Calculated properties

Within r2SCAN, TiTaAl4 [Amm2] (remark: doubtful: it includes the strain energy of another functional's geometry) is found to have an energy of formation of -0.38 eV/atom.

Within PBE, Co2Cu2InAl [P-6m2] is found to have an energy of formation of 0.03 eV/atom.

Co2Au3In3 [P3m1] (-3% uniaxial strain along [0001]) was studied in rVV10, where its volume equals 21.6 Å³/atom.

Within PET-MAD-S 1.6 (machine-learned potential), Si3Ge2Sn [P3m1] (remark: without LO-TO splitting) is found to have a top optical phonon of 477 cm-1.

Within PET-OMAD-S (machine-learned potential), cupric oxide [P4_2/mmc] (+0.75% biaxial strain in the (001) plane) is found to have a volume of 10.8 Å³/atom. In experiments on unstrained CuO (C2/c), the volume is 10.13 Å³/atom (diffraction).

Within r2SCAN+rVV10, IrOTe [P3m1] (remark: doubtful: two programs disagree under rev-vdW-DF2) is found to have a lattice constant c of 4.675 Å.

B2 RuTa [Pm-3m] was studied in PET-MAD-S 1.6 (machine-learned potential) (remark: without LO-TO splitting), where its top optical phonon equals 168 cm-1.

Within PBE, GaAlN2 [P3m1] (+1% biaxial strain in the (0001) plane) is found to have a volume of 11.4 Å³/atom.